First-principles data

* Sc4GeO8 (No. 12): r2SCAN volume 11.9 A^3/atom
* BaMgO2 (P3121): r2SCAN volume 17.0 A^3/atom
* CeNi2Ge2 (No. 139): PET-OMat-S (machine-learned potential) volume 16.7 A^3/atom
* Mg3SiTe (Pm-3m): PBEsol volume 25.0 A^3/atom
* Ga2Al2TeSe5 (No. 1): PBEsol volume 25.4 A^3/atom
* Mg2Y3 (No. 123): PBEsol volume 27.5 A^3/atom
* NaCl-type neptunium monotelluride: r2SCAN volume 30.8 A^3/atom
* Ag7AuAlGeSb (No. 8): PBEsol volume 17.3 A^3/atom
* Ag2SiTe3 (No. 36): r2SCAN volume 30.4 A^3/atom
* Ca3In3Sn2 (Cmcm): PBEsol volume 27.7 A^3/atom
* MgHgCd2S4 (No. 8): HSE06 volume 24.9 A^3/atom
* Cu2CdSiO4 (No. 31): SG4 volume 11.7 A^3/atom
* In3Se (No. 166): PET-MAD-S 1.6 (machine-learned potential) volume 26.9 A^3/atom
* Tl2AlF5 (No. 107): rev-vdW-DF2 volume 19.5 A^3/atom [experimental value: Tl2AlF5 (Cmcm): volume = 19.32 Å³/atom (diffraction)]
* Mg2Zn3SSe4 (Imm2): PET-OMat-S (machine-learned potential) volume 24.2 A^3/atom
* Sc4SbTeS2 (P2/m): PBEsol volume 20.4 A^3/atom